Computed values

According to HSE06, cupric molybdate-III (space group P-1) (-3% biaxial strain parallel to (010)) (remark: not the ground state) has a largest local magnetic moment (spin contribution) of 0.768 μ_B, a strain energy of 12.62 meV/atom and a mean in-plane stress (negative in compression) of -6.138 GPa. At the r2SCAN level, Cd2MnS3 (space group P63mc) (on the lattice of Cd2ZnS3) shows a largest local magnetic moment (spin contribution) of 4.394 μ_B. According to rev-vdW-DF2+U, CuMn<sub>2</sub>As<sub>2</sub>O<sub>8</sub> (space group P-1) has a largest local magnetic moment (spin contribution) of 4.613 μ_B. According to HSE06, Li<sub>2</sub>CrInO<sub>4</sub> (space group C2/m) has a largest local magnetic moment (spin contribution) of 2.861 μ_B. According to vdW-DF-cx, La6IrO12 (space group R-3) has a largest local magnetic moment (spin contribution) of 1.481 μ_B. According to TM, SbCrF6 (space group R-3) has a largest local magnetic moment (spin contribution) of 2.798 μ_B. According to LDA+U, BaCo<sub>2</sub>F<sub>6</sub> (space group P-31m) has a largest local magnetic moment (spin contribution) of 2.713 μ_B. At the BLYP level, TaCoO3 (space group R-3) shows a largest local magnetic moment (spin contribution) of 1.908 μ_B. At the HSE06 level, CaInVF<sub>6</sub> (space group P312) shows a largest local magnetic moment (spin contribution) of 1.662 μ_B. At the PBEsol+SOC level, RbCeS<sub>2</sub> (space group R-3m) shows a largest local magnetic moment (spin contribution) of 0.866 μ_B and a maximum magnitude of the site-projected orbital moment of 0.692 μ_B. According to r2SCAN, GdCuO<sub>2</sub> (space group P6<sub>3</sub>/mmc) ((0001) plane strained biaxially by -3%, remaining dimensions unchanged) has a largest local magnetic moment (spin contribution) of 6.899 μ_B, a strain energy of 24.03 meV/atom and a mean in-plane stress (negative in compression) of -8.537 GPa. At the PBEsol+U level, M'-gadolinium orthotantalate shows a largest local magnetic moment (spin contribution) of 6.848 μ_B. According to TASK, Ba<sub>2</sub>CuNiO<sub>4</sub> (space group C2/m) (-3% biaxial strain parallel to (001)) has a largest local magnetic moment (spin contribution) of 0.517 μ_B. According to HSE12s, nickel phosphorus triselenide (space group C2/m) (+3.6% biaxial strain parallel to (001)) (remark: not the ground state) has a largest local magnetic moment (spin contribution) of 1.661 μ_B. According to r²SCAN+D3(BJ)-ATM, GeCu<sub>2</sub>O<sub>4</sub> (space group Fddd) (+1% biaxial strain parallel to (110)) has a largest local magnetic moment (spin contribution) of 0.684 μ_B. As measured, GeCu2O4 (I41/amd) has an ordered moment of 0.89 μB (for Cu, roughly, at 2 K, by neutron diffraction, on a powder). At the HSE03 level, TiMnSn<sub>2</sub>O<sub>8</sub> (space group Immm) shows a largest local magnetic moment (spin contribution) of 2.985 μ_B. At the r2SCAN level, CuV2O6 (space group P-1) (-0.5% uniaxial strain along [001]) shows a largest local magnetic moment (spin contribution) of 0.662 μ_B, a strain energy of 0.108 meV/atom and a uniaxial stress (tension positive) of -0.305 GPa. As measured, unstrained CuV2O6 (triclinic, P-1) has an ordered moment of 0.7 μB (for Cu, 0 K, powder neutron diffraction with NMR extrapolation). According to LDA, CaMnBrCl<sub>5</sub> (space group P1) has a largest local magnetic moment (spin contribution) of 2.876 μ_B. According to PBEsol, MnAlF<sub>5</sub> (space group Immm) has a largest local magnetic moment (spin contribution) of 4.268 μ_B. When MnAlF5 (phase not stated) is measured, the ordered moment is 4.05 μB (for Mn, 1.2 K). At the TM level, BiCrF<sub>6</sub> (space group R-3) shows a largest local magnetic moment (spin contribution) of 2.790 μ_B. According to r²SCAN+rVV10, 3R-copper(I) ferrite has a largest local magnetic moment (spin contribution) of 4.036 μ_B. In the lab, it shows an ordered moment of 4.4 μB (for Fe, by neutron diffraction). According to HSE06, Hg<sub>2</sub>MnZnS<sub>2</sub>Se<sub>2</sub> (space group P1) (+3% biaxial strain parallel to (001)) has a largest local magnetic moment (spin contribution) of 4.485 μ_B. According to r2SCAN, CdNiC2O6 (space group R-3) (+1% biaxial strain in the (0001) plane) has a largest local magnetic moment (spin contribution) of 1.718 μ_B, a strain energy of 1.523 meV/atom and a mean in-plane stress (negative in compression) of 2.399 GPa. At the r²SCAN+rVV10 level, Sr<sub>2</sub>MnHgO<sub>2</sub>Se<sub>2</sub> (space group Cm) shows a largest local magnetic moment (spin contribution) of 3.881 μ_B. According to HSE06, VSe (space group P63/mmc) (-0.8% biaxial strain in the (0001) plane) (remark: not the ground state) has a largest local magnetic moment (spin contribution) of 2.732 μ_B, a strain energy of 1.198 meV/atom and a mean in-plane stress (negative in compression) of -1.244 GPa. At the AM05 level, PtNi<sub>3</sub>O<sub>6</sub> (space group R3) (+3% biaxial strain parallel to (0001)) shows a largest local magnetic moment (spin contribution) of 1.254 μ_B. At the HSE06 level, NaTbO2 (space group I41/amd) shows a largest local magnetic moment (spin contribution) of 5.907 μ_B. According to r²SCAN+rVV10, SrCoS<sub>2</sub>O<sub>8</sub> (space group C2/m) (in the BaCoS<sub>2</sub>O<sub>8</sub> lattice) has a largest local magnetic moment (spin contribution) of 2.647 μ_B. At the r²SCAN+rVV10 level, Ni<sub>2</sub>NbPO<sub>7</sub> (space group Cm) (remark: not the ground state) shows a largest local magnetic moment (spin contribution) of 1.699 μ_B. According to v2-sregTM, Fe<sub>2</sub>Ga<sub>2</sub>S<sub>5</sub> (space group P-3m1) (remark: not the ground state) has a largest local magnetic moment (spin contribution) of 3.442 μ_B. According to r²SCAN+SOC, RuScBa2O6 (space group Fm-3m) (remark: not the ground state) has a largest local magnetic moment (spin contribution) of 1.983 μ_B and a maximum magnitude of the site-projected orbital moment of 0.019 μ_B. As measured, it has an ordered moment of 2.04 μB (for Ru, 3 K, neutron powder diffraction). At the HSE06+D3(BJ) level, CuC<sub>2</sub>N<sub>2</sub>O<sub>2</sub> (space group P-1) (remark: not the ground state) shows a largest local magnetic moment (spin contribution) of 0.771 μ_B.